{"formula": "BaCa2ZnO4", "sg": "Cmmm", "xc": "rigid-ion Morse (force field)", "cell volume per atom [A^3/atom]": 13.8}
{"formula": "C", "sg": "Fd3̄m", "case": "(110) biaxial strain, ε = -3%", "xc": "GGA-PBEsol", "cell volume per atom [A^3/atom]": 5.3, "lab value": "unstrained C (Fd-3m): volume 5.67 Å³/atom (313 K, diffraction)"}
{"formula": "S₄SnW", "sg": "P6̄m2", "xc": "r2SCAN+D3(BJ)", "cell volume per atom [A^3/atom]": 20.2}
{"formula": "O₄SnZr", "sg": "Cmmm", "case": "P = 2 GPa", "xc": "rigid-ion Morse (force field)", "cell volume per atom [A^3/atom]": 12.3}
{"formula": "CCuNb₂S₂", "sg": "P3m1", "xc": "SevenNet-0 (machine-learned potential)", "cell volume per atom [A^3/atom]": 14.9}
{"formula": "AlAs₂Ga₂InP₂", "sg": "Cm", "xc": "GFN1-xTB (tight binding)", "cell volume per atom [A^3/atom]": 23.2}
{"formula": "Cu₃V", "sg": "Fm3̄m", "xc": "r²SCAN", "cell volume per atom [A^3/atom]": 11.9}
{"formula": "Cs₂S₃Si", "sg": "C2/m", "case": "uniaxial strain ε = -2.25% along [010]", "xc": "GGA-PBEsol", "cell volume per atom [A^3/atom]": 31.9}
{"formula": "AlNi₄PPd", "sg": "P4/mmm", "xc": "SevenNet-0 (machine-learned potential)", "cell volume per atom [A^3/atom]": 12.2}
{"formula": "AgAu₂Zn", "sg": "C2/m", "xc": "GGA-PBEsol", "cell volume per atom [A^3/atom]": 16.2}
{"formula": "Al₃As₄In", "sg": "P4̄3m", "xc": "BEEF-vdW", "cell volume per atom [A^3/atom]": 25.1}
{"formula": "Fe₂MnNZn", "sg": "P4/mmm", "xc": "N12", "cell volume per atom [A^3/atom]": 10.2}